Calculated properties

According to MACE-MPA-0 (machine-learned potential), Ag2CdGeTeSe3 (space group Cm) has a Hill shear modulus of 11.67 GPa, a Young's modulus (Voigt–Reuss–Hill average) of 31.85 GPa, a frequency of the highest optical mode at Γ in the computed cell of 219.8 cm-1, an enthalpy of mixing ΔH_mix from the I-42m end members Ag2CdGeTe4 and Ag2CdGeSe4 of 2.570 meV per atom, a VRH Poisson's ratio of 0.365 and a longitudinal sound velocity vl (polycrystalline) of 3.159 km s⁻¹.
At the PET-OMat-S (machine-learned potential) level, TiW2NbC4 (space group Cmm2, orthorhombic) shows a Hill shear modulus of 163.7 GPa, a Young's modulus (Voigt–Reuss–Hill average) of 415.6 GPa, a VRH Poisson's ratio of 0.269, a longitudinal sound velocity vl (polycrystalline) of 6.981 km s⁻¹, a transverse elastic wave velocity in the polycrystal of 3.922 km s⁻¹ and a ΘD (elastic) of 586.9 K.
At the PET-OMAD-S (machine-learned potential) level, C54 Al2Ru shows a Hill shear modulus of 96.13 GPa, a Young's modulus (Voigt–Reuss–Hill average) of 241.6 GPa, a VRH Poisson's ratio of 0.257, a longitudinal sound velocity vl (polycrystalline) of 6.842 km s⁻¹, a transverse elastic wave velocity in the polycrystal of 3.916 km s⁻¹ and a ΘD (elastic) of 541.5 K. In experiments on it, the Debye temperature is 520 K (orthorhombic TiSi2 type, ceramic, from elastic constants, ultrasonic pulse echo).
At the SevenNet-0 (machine-learned potential) level, Lu2B2O4SeS (space group Cm, monoclinic) shows a Hill shear modulus of 17.18 GPa, a Young's modulus (Voigt–Reuss–Hill average) of 46.62 GPa, a VRH Poisson's ratio of 0.356, a longitudinal sound velocity vl (polycrystalline) of 3.948 km s⁻¹, a transverse elastic wave velocity in the polycrystal of 1.864 km s⁻¹ and a ΘD (elastic) of 236.8 K.